First-principles data

We ran r2SCAN on Ti3C2Sb (space group P63/mmc) and found that its electronic density of states N(EF) with SO coupling is 0.40 per eV per atom.

We ran r2SCAN+rVV10 on triclinic C9H20O4S2 (space group #2) and found that its ΔHf is -0.36 eV/atom.

When MnAu14Ga (space group Amm2) is calculated with r2SCAN, the ΔHf is -0.05 eV/atom.

We ran r2SCAN+rVV10 on Mg2CdSnCl8 (space group P2/m) and found that its energy above hull (E_hull) is 57 meV per atom, its cohesive energy is 3.30 eV/atom, its ρ is 3.23 g/cm^3 and its E_form (SOC) is -1.716 eV/atom.

We ran r2SCAN+U+rVV10 on TlCoFe2Br8 (space group P1) and found that its average electron effective mass is 7.50 m_e.

When monoclinic C2H4NaO6P (space group #13) is calculated with r2SCAN+rVV10, the volume per atom is 10.1 Å³ per atom. In experiments on it, the volume is 10.47 Å³/atom (diffraction).

We ran r2SCAN on cubic Cs2GeF6 (space group #225) and found that its B/G is 2.70, its longitudinal elastic wave velocity (vl) is 2.59 km/s, its transverse elastic wave velocity vt is 1.29 km/s, its average elastic wave velocity vm is 1.45 km/s, its ΘD is 158 K and its minimum lattice thermal conductivity κ_min is 0.39 W/m·K.

When TaNb5W4 (space group P4/mmm) is calculated with r2SCAN, the Ta-5d N(EF) per eV per Ta atom is 0.98, the Nb-4d N(EF) per eV per Nb atom is 0.67 and the W-5d N(EF) per eV per W atom is 0.67.

We ran r2SCAN on Hf2NbC3 (space group P-3m1) and found that its imaginary part of the interband dielectric function at 3 eV is 12 and its imaginary part of the interband dielectric function at 5 eV is 13.

We ran r2SCAN on rhombohedral Zr2PTe (space group #160) and found that its ħω_p (intraband, unscreened) is 4.50 eV, its energy of the lowest plasmon mode is 18.42 eV, its percentage of solar radiation absorbed by an opaque slab is 50 %, its daylight transmittance of a 10 nm film is 38 %, its bandwidth of hyperbolic dispersion is 0.00 eV and its average interband contribution to Im(ε) in the 800–2500 nm range is 23.

When monoclinic PbMgI4 (space group #12) is calculated with r2SCAN+rVV10 shifted to the HSE06 gap, the direct absorption onset at α = 1 μm⁻¹ is 3.59 eV, the calculated onset energy in excess of the band gap Eg is 0.35 eV, the direct absorption onset at α = 10 μm⁻¹ is 3.87 eV, the direct absorption coefficient at 589 nm is 0.00 per μm and the ideal solar cell efficiency for a 0.5 μm thick absorber with direct absorption only is 0.9 %.

When rhombohedral K4Au7Ge2 (space group #166) is calculated with r2SCAN, the reflectance at 450 nm is 47 %, the reflectance at 550 nm is 43 %, the reflectance at 633 nm is 46 % and the reflectance at 650 nm is 48 %.